Simulation summary

iridarsenite (As2Ir), structure from r2SCAN relaxation / DD-RSH-CAM with spin-orbit coupling / calculated bandgap 1.1 eV [experiment: optical gap 1.0 eV (arsenopyrite type, powder, 298 K, approximate value, diffuse reflectance)]
rock-salt BrRb (Fm-3m) / PBE0 / calculated bandgap 6.1 eV [experiment: band gap 7.2 eV]
galena (PbS) (Fm-3m) / HSE06 / calculated bandgap 0.9 eV [experiment: band gap 0.41 eV (direct)]
chalcopyrite ZnSnAs2 (I-42d), on the r2SCAN+rVV10 structure / HSE06 / calculated bandgap 0.7 eV [experiment: band gap 0.7 eV]
tetragonal AuBr3Cs perovskite (I4/mmm) / r2SCAN / calculated bandgap 0.7 eV [experiment: optical gap 1.6 eV (distorted perovskite, optical reflectivity)]
tetragonal CdP2 / PBE0 / calculated bandgap 2.8 eV [experiment: band gap 2.06 eV (single crystal, 300 K)]
cesium silver vanadium sulfide Cs2AgVS4 (Fddd) / r²SCAN0 / calculated bandgap 3.4 eV
Pb4V2O4(Se2O5)(SeO3)4 (Fdd2) / LDA / calculated bandgap 2.1 eV
wurtz-kesterite Li2Se4SnZn / HSE06, corrected for spin-orbit coupling / calculated bandgap 2.5 eV [experiment: band gap 2.0 eV (powder, diffuse reflectance)]
barium mercury selenide BaHgSe2 (Pmc21), using the r2SCAN-rVV10 relaxed structure / G0W0@r²SCAN / calculated bandgap 1.9 eV [experiment: band gap 1.56 eV (optical diffuse reflectance spectroscopy)]
AlO3Sc perovskite (Pnma) / r²SCAN+D3 / calculated bandgap 5.2 eV
Ba2O15P5Rb (Pc) / B3LYP / calculated bandgap 7.3 eV
β-FeO4S / r²SCAN+D3 (remark: D3 may have made this false) / calculated bandgap 1.1 eV
P-phase NaNbO3 (Pbcm) / rVV10 / calculated bandgap 2.4 eV [experiment: band gap 3.3 eV (perovskite)]
AuITe (P21/c), using the r2SCAN-rVV10 relaxed structure / r²SCAN with its own U and V / calculated bandgap 0.9 eV [experiment: optical gap 0.9 eV (approximate value, spectral reflectance)]
rubidium indium sulfide RbInS2 (C2/c) / HSEsol / calculated bandgap 3.2 eV
cubic O7P2Si (Pa-3) / SCAN / calculated bandgap 6.6 eV
bismuth titanium oxide Bi12TiO20 (I23) / r²SCAN, corrected for spin-orbit coupling / calculated bandgap 2.6 eV [experiment: optical gap 2.9 eV (sillenite, approximate absorption edge)]
K2NiF4-type Ba2S4Zr / PBE+D3 / calculated bandgap 0.6 eV
CsSmCdSe3 (Cmcm), on the r2SCAN+rVV10 structure / G0W0@r²SCAN (remark: 4f levels left out) / calculated bandgap 3.6 eV [experiment: band gap 2.47 eV (single crystal, (010) face)]
cesium thulium zinc telluride CsTmZnTe3 (Cmcm), using the r2SCAN-rVV10 relaxed structure / G0W0@HSE06 (remark: 4f levels left out) / calculated bandgap 2.8 eV
barium yttrium zinc oxide BaY2ZnO5 (Pnma) / r²SCANh / calculated bandgap 4.5 eV
Cs2MgGe3Se8 (P212121) / r²SCAN0 / calculated bandgap 3.5 eV [experiment: band gap 2.04 eV (orthorhombic)]
AsS4Tl3 fangite / HSEsol / calculated bandgap 2.2 eV [experiment: band gap 1.8 eV]
cesium copper sulfide CsCuS6 (P-1), using the r2SCAN-rVV10 relaxed structure / HSE06 / calculated bandgap 1.9 eV [experiment: band gap 2.2 eV]
CeRu4Sb12 (Im-3) / B3LYP / calculated bandgap 0.0 eV [experiment: optical gap 0.05 eV (filled skutterudite, zero gap from resistivity, optical)]
B4C (Cm), structure from r2SCAN relaxation / G0W0@PBE / calculated bandgap 3.9 eV [experiment: B4C (icosahedral, R-3m): band gap 2.0 eV]
rubidium lead bromide RbPb2Br5 (I4/mcm) / HSE06, corrected for spin-orbit coupling / calculated bandgap 3.3 eV [experiment: optical gap 3.51 eV (tetragonal layered, powder, optical absorption spectroscopy)]
skutterudite IrSb3, structure from r2SCAN relaxation / HSE06 / calculated bandgap 0.7 eV
B2Bi4O9 (P21/c) / HSE06 / calculated bandgap 4.1 eV [experiment: band gap 3.02 eV]
zinc arsenide Zn3As2 (P42/nmc) / r2SCAN / calculated bandgap 0.2 eV [experiment: Zn3As2 (I41/acd): band gap 1.0 eV]
CsB3O5 (P212121), on the r2SCAN structure / TASK / calculated bandgap 8.6 eV [experiment: optical gap 7.42 eV (absorption edge)]